Simulation summary

With HSE06 hybrid DFT, we obtain for W2HfCs2TeO12 (space group C2/m) a calculated band gap of 4.05 eV.
Calculations on Si2S3 (space group P-31m) with HSE06 hybrid DFT yield a calculated band gap of 3.34 eV.
With HSE06 hybrid DFT, we obtain for Ca3SiO (space group P63/mmc) a calculated band gap of 1.09 eV. As measured, Ca3SiO (Pnma) has a band gap of 0.87 eV (powder, diffuse reflectance).
With HSE06+D3, we obtain for TlYS2 (thallium yttrium sulfide) (space group R-3m) a calculated band gap of 1.99 eV.
Calculations on intermetallic Y2RuPd (space group P4/mmm) with HSE06 hybrid DFT yield a calculated band gap of 0.00 eV.
Calculations on HgCd2O3 (mercury cadmium oxide) (space group R-3m) with DD-r2SCANH with spin-orbit coupling yield a calculated band gap of 1.77 eV.
Calculations on W2Te2SeS (space group P-1) with HSE06 hybrid DFT yield a calculated band gap of 0.00 eV.
With GW (G0W0 from r2SCAN), we obtain for K2WO4 (potassium tungsten oxide) (space group C2/m) a calculated band gap of 7.34 eV.
With r2SCANh, we obtain for Ta2Ga9Ca8FrSi6TeO42 (space group C2) a calculated band gap of 4.76 eV.
Calculations on Zn3BeO4 (zinc beryllium oxide) (space group I-42m) with r2SCAN meta-GGA yield a calculated band gap of 2.13 eV.
With HSE06 hybrid DFT, we obtain for Hf2N2Te (space group C2/c) a calculated band gap of 1.99 eV.
Calculations on Al6ZnAs4Se4 (space group Pm) with HSE06 hybrid DFT yield a calculated band gap of 2.50 eV.
Calculations on Na2HgF4 (sodium mercury fluoride) (space group Fd-3m) with r2SCAN+rVV10 yield a calculated band gap of 3.02 eV.
With r2SCAN meta-GGA, we obtain for BeSc2GeS6 (space group P21/c) a calculated band gap of 1.93 eV.
With HSE06 hybrid DFT, we obtain for La3AsS3 (space group P213) a calculated band gap of 1.72 eV.
Calculations on Cu5Sc3In2O10 (space group P-1) with HSE06 hybrid DFT yield a calculated band gap of 2.96 eV.
With HSE06 hybrid DFT, we obtain for BaNb2O6 (barium niobium oxide) (space group Pbam) a calculated band gap of 4.08 eV. As measured, BaNb2O6 (C2221) has a band gap of 3.84 eV (powder, diffuse reflectance).
With HSE06 hybrid DFT, we obtain for alpha-PbO (space group P4/nmm) a calculated band gap of 1.89 eV. Experiment gives PbO (P4/nmm) a band gap of 1.9 eV (tetragonal, indirect).
With GW (G0W0 from r2SCAN), we obtain for Li2BeO2 (lithium beryllium oxide) (space group Ibam) a calculated band gap of 9.14 eV.
Calculations on MgZnTe2 (space group I-42d) with r2SCAN meta-GGA yield a calculated band gap of 2.39 eV.
Calculations on Ba4Cu2MgScO5Te2F (space group P4/nmm) with HSE06+D3 yield a calculated band gap of 2.10 eV.
With HSE06 hybrid DFT, we obtain for WOTe7Cl5 (space group Pcca) a calculated band gap of 1.36 eV.
With HSE06 hybrid DFT, we obtain for W2As3S4 (space group P312) a calculated band gap of 1.19 eV.
With r2SCAN+rVV10, we obtain for Sr2Nb3Ru8Sn5 (space group I4/mmm) a calculated band gap of 0.00 eV.